Within DFT-LDA, the (11-20) Al5P3As2 surface in R3m, No. 160 (7.9 Å thick) is found to have an ionisation energy of 5.63 eV.

Within HSEsol, the (11-20) h-tungsten(VI) oxide surface in P6/mmm, No. 191 (4.9 Å thick) is found to have an E_vac − EF of 6.21 eV. In the lab, WO3 (phase not stated) shows a work function of 6.7 eV (approximate, oxide layer formed on WSe2).

The (11-20) surface plane of dititanium nitride (Ti2N) in R-3m, No. 166 (7.5 Å thick) was studied in DFT (PBE), where its DOS within ~0.2 eV of EF equals 0.980 states/eV per atom.

Neutral palladium on the mercury site in L10 PdHg (32-atom simulation cell, Pd-rich chemical potentials) was studied in DFT (PBE), where its formation enthalpy equals -0.43 eV.

Within MACE-MPA-0 (machine-learned potential), TaNbC2 in P4/mmm, No. 123 is found to have a modulus of rigidity (Hill average) of 199.2 GPa, a Young's modulus (Voigt–Reuss–Hill average) of 504.9 GPa, a single-crystal elastic constant C11 of 617.5 GPa, a single-crystal elastic constant C12 of 288.1 GPa, a single-crystal elastic constant C13 of 185.2 GPa and a single-crystal elastic constant C33 of 707.6 GPa.

the (010) alpha-HAlO2 surface (4.3 Å thick) was studied in HSE06@PBE, where its theoretical band gap equals 5.75 eV.

Within MACE-MPA-0+D3(BJ) (machine-learned potential), HfZrTi2O8 in Pm is found to have an E_f of -3.29 eV per atom.

Within HSE06@PBE, C substituting for N (site 1 of 6) in GaAl5N6 in Cm (5.56% C) is found to have a theoretical width of the largest electronic gap close to EF of 3.030 eV, a theoretical gap between the highest occupied and lowest unoccupied levels of 0.922 eV, a total magnetic moment per cell of 1 Bohr magnetons and a maximum atom-resolved spin moment of 0.178 Bohr magnetons.

the (11-20) GaAlAs2 surface in P3m1, No. 156 (6.0 Å thick) was studied in WC, where its theoretical band gap equals 0.85 eV.

Within DFT (PBE), the (110) Ru2ZnSi surface in P4/mmm, No. 123 (8.2 Å thick) is found to have an E_vac − EF of 4.71 eV.

the (100) KMgBi surface in P4/nmm, No. 129 (12.2 Å thick) was studied in LAK, where its theoretical minimum direct band gap equals 0.502 eV. In experiments on bulk KMgBi (P4/nmm), the band gap is 0.02 eV (single crystal, 5.2 K, scanning tunnelling spectroscopy).

A sheet of CdCl2 in R-3m (3 layers) was studied in revPBE+D3(BJ), where its ionisation energy equals 7.90 eV.

Within DFT (PBE), the (11-20) Sr2PH surface in P3m1, No. 156 (8.8 Å thick) is found to have a CBM depth below vacuum of 1.90 eV.

Within PBE+D3(BJ), the (11-20) surface of In4As3Sb in P3m1 (6.7 Å film) (remark: doubtful: it includes the strain energy of another functional's geometry) is found to have an E_surf of 0.58 J/m2.

niobium tetratelluride (NbTe4) in P4/mcc, No. 124 was studied in r2SCAN meta-GGA, where its maximum phonon frequency at Γ (simulation cell) equals 219.6 1/cm.

the (100) Ag3Al surface in Pmmn, No. 59 (4.6 Å thick) was studied in DFT (PBEsol) (remark: doubtful), where its E_vac − EF equals 4.45 eV.

BaSrHfTiO6 in Pmm2, No. 25 was studied in DFT (PBE), where its bulk modulus K equals 134 GPa.

Germanium substituting for aluminum (site 1 of 2) in Al2TaNbO8 in Cm, No. 8 (substituted fraction x = 1/6) was studied in r2SCAN+D3(BJ)-ATM (remark: doubtful: it includes the strain energy of another functional's geometry), where its ΔE_sub equals 5.81 eV.

Within RPBE, the (100) Mn2FeSn surface in Ama2, No. 40 (4.2 Å thick) is found to have a magnetic moment of 2.30 μ_B/atom.

The (110) surface plane of tantalum diarsenide (TaAs2) in C2/m, No. 12 (9.5 Å thick) was studied in rSCAN (remark: doubtful: it includes the strain energy of another functional's geometry), where its E_surf equals 1.44 J/m2.

Lead substituting for aluminum in zinc-blende aluminium phosphide in F-43m, No. 216 (substituted fraction x = 1/16) was studied in DFT (PBEsol), where its maximum atom-resolved spin moment equals 0.102 Bohr magnetons.

Within HSE06@PBE, a sheet of HfSnMoS6 is found to have an ionisation energy of 5.65 eV.

HfZrGe2O8 in I-4, No. 82 was studied in DFT (PBEsol), where its theoretical band gap equals 3.88 eV.

Within vdW-DF2, Ge substituting for C (site 2 of 2) in SnC3O8 in C2 (1 in 6) (remark: doubtful: it includes the strain energy of another functional's geometry) is found to have a ΔE_sub of -2.51 eV.